hybrid DFT (HSE06) run on RbGaH2 in Pnma, no. 62 finished: computed smallest direct gap = 1.92 eV
DFT (r2SCAN) run on BiCd2O2(PO4) in Cmc21, no. 36 finished: computed smallest direct gap = 3.23 eV
hybrid DFT (HSE06) run on HgSb2O6 in P-31m, no. 162 finished: computed smallest direct gap = 2.97 eV
r2SCANh run on β-MnO2 in P42/mnm finished: computed smallest direct gap = 1.95 eV, mass density = 5.30 g/cm3 [experiment: band gap = 0.26 eV (powder), density = 5.06 g/cm³ (pyrolusite, from specific gravity)]
hybrid DFT (HSE06) run on chalcopyrite CuBSe2 finished: computed smallest direct gap = 2.37 eV
hybrid DFT (HSE06) run on NaYO2 in C2/m finished: computed smallest direct gap = 5.96 eV
hybrid DFT (HSE06) run on ZnSbO2Cl in P4mm, no. 99 finished: computed smallest direct gap = 3.77 eV
hybrid DFT (HSE06) run on Li3AgTe2 in Cmcm finished: computed smallest direct gap = 2.52 eV